Computed values

Re2Se3S, sheet, +1.5% biaxial strain in its plane | HSE06 | computed band gap 1.98 eV
trigonal In3ScAl2N6 (indium scandium aluminum nitride) in #157 | HSE06 | computed band gap 2.46 eV
GeZrSi2O8 in I-4m2, on the lattice of HfZrSi2O8 | RPBE | computed band gap 1.20 eV
tetragonal La4PbSb2 (lanthanum lead antimonide) in #122, (001) in-plane biaxial strain of +2.4%, no out-of-plane cell relaxation | GGA-PBE | computed band gap 0.00 eV
trigonal ZrTiS2Se2 in #156, (0001) in-plane biaxial strain of -4.5%, no out-of-plane cell relaxation | HSE06 | computed band gap 0.00 eV
SnS2 (tin sulfide), nanosheet, uniaxial strain of +2% parallel to the shortest primitive vector | GGA-PBEsol | computed band gap 1.41 eV
Sc2InGaO6 in R3, +1% biaxial strain in the (11-20) plane | r2SCAN+D3(BJ)-ATM | computed band gap 4.36 eV
orthorhombic CaTi2O5 (calcium titanium oxide) in #59, at a pressure of 10 GPa | r²SCAN | computed band gap 2.97 eV
beta-GaSe in #194, +1.6% biaxial strain parallel to (0001) | HSE06@PBE | computed band gap 1.19 eV [measured: unstrained GaSe (P63/mmc): band gap = 2.0 eV]
monoclinic Si8GeCSn6 in #8, +2.4% [001] uniaxial strain | r²SCAN | computed band gap 0.00 eV
trigonal Cd2HgTe3 (cadmium mercury telluride) in #156, sheared by +0.75% between the [1-100] and [11-20] axes | PBE0 | computed band gap 1.38 eV
WMoN2 in P3m1, +3.6% uniaxial strain along [11-20] | GGA-PBEsol | computed band gap 0.00 eV